compound; symmetry; system; measured; functional; remark; result
hexagonal MoRu3; P63/mmc; -; -; DFT-LDA; -; electronic density of states near the Fermi level (within about 0.4 eV) 0.939 states/eV per atom
fcc Sr; -; (001) face, 18.0 Å slab; Sr (fcc, Fm-3m): work function 2.74 eV (photoelectric); DFT (PBE); -; vacuum work function 2.46 eV
CoNiGeSi; Pmm2; -; -; SevenNet-0 (machine-learned potential); doubtful: it relaxed to a cell whose proportions differ from the given one's by over 8%; lowest optical phonon frequency at Γ (imaginary shown as negative) 121.7 cm⁻¹
rhombohedral BiSbSe3; R3m; freestanding sheet, number of layers: 3; -; r²SCAN+rVV10; -; calculated VBM–CBM gap 0.40 eV
wurtzite GaN; -; neutral missing N atom (VN), simulation box of 36 atoms; undoped GaN (wurtzite, P63mc): band gap 3.4 eV (at Γ); r2SCAN meta-GGA; doubtful: the moment doesn't fit the electron count, so bands are partly filled on this k-mesh; "calculated max. energy gap near E_F 2.495 eV; calculated occupied-unoccupied gap 0.000 eV"
t-HfO2; -; (100) face, 14.2 Å slab; bulk HfO2 (phase not stated): smallest direct gap 5.9 eV; HSE06@PBE; -; calculated E_g^dir 5.591 eV
cinnabar CdTe; P3121; P dopant on a Te site (PTe), 1 out of 12; -; PET-OMat-S (machine-learned potential); -; ΔE_sub 1.12 eV
AlAs; -; (110) film, about 12 Å thick; -; DFT (PBE); -; IP 5.31 eV
triclinic SnGeSi2O8; P1; -; -; MACE-MPA-0+D3(BJ) (machine-learned potential); -; average volume per atom 15.3 A^3/atom
SnGeO4; Pnc2; neutral Ge-on-Sn antisite, 24-atom cell, from the pure elements; -; DFT (PBEsol); -; E_form 0.20 eV
Mg2ZnO3; I4/mmm; (001) surface, 12.7 Å film; -; DFT-LDA; doubtful: it includes the strain energy of another functional's geometry; surface energy 1.17 J m⁻²
trigonal Cd2HgS2Se; P3m1; neutral antisite Se on the Hg sublattice (SeHg), biaxially strained by +1.6% in the (0001) plane (ordered-cell indices), supercell of 24 atoms; -; r2SCAN meta-GGA; -; "calculated max. energy gap near E_F 0.622 eV; calculated occupied-unoccupied gap 0.622 eV"
monoclinic Sn2TeS2Se; Cm; freestanding sheet, number of layers: 2; -; vdW-DF-cx; doubtful; vacuum work function 5.56 eV
GaBSb2; P-4m2; neutral B interstitial, 32-atom cell, from the pure elements; -; r2SCAN meta-GGA; -; E_form 1.97 eV
rock-salt RbH; Fm-3m; (110) face, 16.8 Å slab; -; HSE06@PBE; -; CBM depth below vacuum 0.77 eV
zinc-blende ZnSe; F-43m; (110) face, 12.0 Å slab; electron affinity 4.12 eV ((110) face, photoemission ionisation energy minus band gap); HSE06 hybrid DFT; -; CBM depth below vacuum 3.41 eV